Simulation summary

At the HSE06 level, HfMo₆S₁₄Br₆Cl₆ (R3̄m) shows a theoretical bandgap energy of 2.89 eV.

At the HSE06 level, B2O3 (Ia-3) shows a theoretical bandgap energy of 7.17 eV. Experiment gives B2O3 (phase not stated) a band gap of 9.0 eV.

At the r2SCAN+rVV10 level, Ba₂(BO₃)Br (P3̄m1) shows a theoretical bandgap energy of 3.77 eV.

According to HSE06, orthorhombic BaF₂ has a theoretical bandgap energy of 9.11 eV. In experiments on BaF2 (Fm-3m), the band gap is 10.6 eV (probably a direct gap, at 298 K, by two-photon absorption).

At the r2SCAN+rVV10 level, the nickel niobium fluoride NiNb₃F₁₈ (P321) shows a theoretical bandgap energy of 1.08 eV.

According to HSE06, Sr₂As₇I (P2₁3) has a theoretical bandgap energy of 2.19 eV.

According to HSE06, NaV₂Mo₂O₈(AsO₄) (P1̄) has a theoretical bandgap energy of 2.68 eV.

At the r2SCAN level, the copper cobalt oxide CuCo₂O₃ (Immm) shows a theoretical bandgap energy of 0.00 eV.

According to HSE06, the potassium lutetium zirconium oxide KLuZrO₄ (P4̄2₁m) has a theoretical bandgap energy of 5.06 eV.

According to HSE06, Be3Ga2Si6O18 (C222) has a theoretical bandgap energy of 6.31 eV.

According to HSE06, Ra2Ba2O(O2)3 (P4/mmm) has a theoretical bandgap energy of 2.87 eV.

At the r2SCAN level, the indium rhodium oxide In₃RhO₆ (Ia3̄) shows a theoretical bandgap energy of 1.01 eV.

According to r2SCAN+rVV10, K2BeGeTe4 (I-42m) has a theoretical bandgap energy of 0.66 eV.

According to r2SCAN, the Ni-Cu-Zn compound Ni₃CuZn₄ (I4/mmm) has a theoretical bandgap energy of 0.00 eV.

According to r2SCAN, MgMo3 (P4/nmm) has a theoretical bandgap energy of 0.00 eV.

At the HSE06 level, the zirconium germanide ZrGe₂ (Cmcm) shows a theoretical bandgap energy of 0.00 eV. Experimentally, ZrGe2 (Cmcm) has a band gap of 0 eV (oC12 (ZrSi2), a metal, no gap).

According to r2SCAN, MgS₂O₇ (Pa3̄) has a theoretical bandgap energy of 6.08 eV.

According to r2SCAN+rVV10, K2SnSe2S (C2/m) has a theoretical bandgap energy of 2.29 eV.

At the HSE06 level, the rubidium lithium lead oxide Rb₇LiPb₈O₁₂ (P1) shows a theoretical bandgap energy of 2.56 eV.

According to HSE06 with spin-orbit coupling, the rubidium thallium tin oxide Rb₃TlSn₄O₆ (R3) has a theoretical bandgap energy of 1.89 eV.

According to G0W0 with spin-orbit coupling, Sr₄As₂S (I4̄2d) has a theoretical bandgap energy of 2.58 eV.

At the HSE06 level, the zinc titanium oxide Zn₂TiO₄ (R3̄) shows a theoretical bandgap energy of 5.13 eV. Experiment gives Zn2TiO4 (cubic inverse spinel, Fd-3m) an optical gap of 3.56 eV (direct Tauc plot, phase assigned within multiphase powder, diffuse reflectance Tauc plot).

At the HSE06 level, Hf3SnO2(AsO4)4 (Cm) shows a theoretical bandgap energy of 4.85 eV.

According to r2SCAN+U, the lanthanum bismuth oxide LaBiO₃ (C2/m) has a theoretical bandgap energy of 2.51 eV.

According to PBEsol, NaPt2Al4 (R-3m) has a theoretical bandgap energy of 0.00 eV.

According to r2SCAN, the Fe-Rh-Pt-Al compound Fe₂RhPt₂Al (P2/m) has a theoretical bandgap energy of 0.00 eV.

At the HSE06 level, NaLi₇Zn₄Ge₄Se₈S₈ (P1) shows a theoretical bandgap energy of 2.97 eV.

At the HSE06 level, Li3Ga7Ge6N16 (P63) shows a theoretical bandgap energy of 3.57 eV.

According to HSE06, CuNi(CN)₄ (Cmcm) has a theoretical bandgap energy of 3.83 eV. Experimentally, CuNi(CN)4 (Cmcm) has a band gap of 2.7 eV (powder, diffuse reflectance edge).

According to HSE06, Na₂Cu₂MgSi₂Se₆ (C2) has a theoretical bandgap energy of 2.74 eV.

At the HSE06 level, the niobium oxide Nb₂O₅ (C2) shows a theoretical bandgap energy of 3.22 eV. Experimentally, Nb2O5 (amorphous) has a band gap of 3.4 eV.

At the r2SCAN level, the platinum gallium silicide Pt₃Ga₂Si₄ (P3̄m1) shows a theoretical bandgap energy of 0.00 eV.